Computed values

crystal; space group; system; theory; V/N [Å3/atom]; lab value
MoRu; P-6m2; -; PBEsol; 14; -
AuBaCaLa2; P4/mmm; -; r2SCAN; 42; -
LiNbO3-type ZnTiO3; R3c; -3% biaxial strain in the (0001) plane; r2SCAN; 10; -
ScAu5Si; P4/mmm; -; PBEsol; 18; -
AsBa4Cl5; Immm; -; vdW-DF-C09; 35; -
ordered Hf0.25Zr0.75Pd2; Immm; -; PET-MAD-S 1.6 (machine-learned potential); 17; -
Nb5Sn2V; P-4m2; -; PBEsol; 18; -
Ba3Hf2S8Sr; C2; -; r2SCAN; 30; -
Be4CsP3; P4/mmm; -; LAK; 17; -
Al2Bi4Ga3Sb; P1; -; PBEsol; 31; -
orthorhombic beryllium silicon nitride; -; at 5 GPa; PET-OMat-S (machine-learned potential); 8; BeSiN2 (Pna21) at ambient pressure: volume 8.36 Å³/atom (diffraction)
L12 Pd3Y; Pm-3m; -; TM; 17; volume 16.89 Å³/atom (diffraction)
S2SeZn3; P3m1; (0001)-plane biaxial strain: -1.5%; PBEsol; 20; -
BrI2In; Cm; -; LDA; 38; -
HgSe4SiTl2; I-42m; (100)-plane biaxial strain: +3%; PET-OMat-S (machine-learned potential); 30; -
CdF4Tl2; I4/mmm; -; LDA; 18; -
Cu3Ti; Fm-3m; -; WC; 12; -
NbPt3S6Se2; P3m1; -; rVV10; 20; -
AlGaNP; P3m1; -; MACE-MPA-0+D3(BJ) (machine-learned potential); 15; -
magnesium metaniobate; Amm2; -; PBEsol; 17; MgNb2O6 (Pbcn): volume 11.31 Å³/atom (diffraction)
Au2Cl6CsRh; R-3; at 6 GPa; PBEsol; 23; -
AuNi5Sn6; R-3; at 8 GPa; PET-OMat-S (machine-learned potential); 17; -
As2Ga3InSb2; Amm2; -; r2SCAN; 27; -
ScPt7; Fm-3m; -; MACE-MPA-0 (machine-learned potential); 16; -
Sc3InAlN5; Imm2; -; PBE0; 11; -
YAgZn2; Fm-3m; -; r2SCAN+SOC; 18; -
Se2SnZn; R3m; -; HSE06+D3(BJ); 26; -
SnO2; I-42d; -; PBEsol; 22; SnO2 (P42/mnm): volume 11.91 Å³/atom (diffraction)
GaAlP2; P-4m2; -; MS2; 21; -
Al2GaV3Zn6; C2/m; at 8 GPa; BEEF-vdW; 13; -
Ba2O6SbTl; I4/m; at 12 GPa; r2SCAN; 14; -
ordered Mg0.2Cd0.8S; R3m; (11-20)-plane biaxial strain: -1.2%; r2SCAN; 25; -